We ran DFT-PBEsol on B1 AgCl and found that its cell length a is 5.449 Å, its ρ is 5.883 g/cm^3 and its mean nearest-neighbour (NN) spacing is 2.725 Å. As measured, it has a = 5.549 Å (298 K) and a density of 5.556 g/cm³ (cerargyrite).
When Mo3S8W (space group P-6m2) ((0001) biaxial strain, ε = -1.6%) is calculated with GFN1-xTB (tight binding) (remark: doubtful: it relaxed to a cell whose proportions differ from the given one's by over 8%; without LO-TO splitting), the top zone-centre optical mode is 455 cm^-1.
When AlN2Y (space group R-3m) is calculated with revPBE, the heat of formation is -1.07 eV atom⁻¹.
We ran SCAN on ZnCdO2 (space group P4/mmm) and found that its electronic DOS in a window of about ±0.2 eV centered on the Fermi energy is 0.077 states/eV per atom.
When Bi2CrIrO6 (space group P4mm) is calculated with DFT-PBE (remark: doubtful: it includes the strain energy of another functional's geometry), the heat of formation is -1.01 eV atom⁻¹.
We ran DFT-PBEsol on SnGe2 (space group C2/m) (+1% biaxial strain in the (001) plane) and found that its cell length a is 14.08 Å, its lattice constant b is 4.260 Å, its unit-cell parameter c is 5.948 Å, its ρ is 5.435 g/cm^3, its mean nearest-neighbour (NN) spacing is 2.531 Å and its d_min(Sn–first shell) is 2.637 Å.
When Ge3Si5Ti8 (space group Pm) is calculated with DFT-PBEsol, the electronic DOS in a window of about ±0.4 eV centered on the Fermi energy is 0.581 states/eV per atom.
We ran B3LYP on β-FeO4S and found that its theoretical band gap is 3.81 eV.
When 1T-NbTe2 (space group P-3m1) is calculated with PBE+D3(BJ), the cell length a is 3.632 Å, the unit-cell parameter c is 6.574 Å, the ρ is 7.696 g/cm^3 and the mean nearest-neighbour (NN) spacing is 2.788 Å. In experiments on NbTe2 (C2/m), the density is 7.6 g/cm³. In experiments on NbTe2 (P-3m1), a = 3.66 Å (nanostructure).
When h-NSc (space group P6_3/mmc) is calculated with MACE-MPA-0 (machine-learned potential), the atomic volume is 13.4 Å³/atom. As measured, NSc (Fm-3m) has a volume of 10.94 Å³/atom (diffraction).
We ran DFT-PBEsol on a 2D form of MoS2 and found that its directional harmonic mean hole mass ⟨1/mh*⟩⁻¹ is 0.556 m₀.
We ran HSE06@PBE on BrPSn (space group P3m1) and found that its theoretical direct gap Eg,dir is 1.782 eV.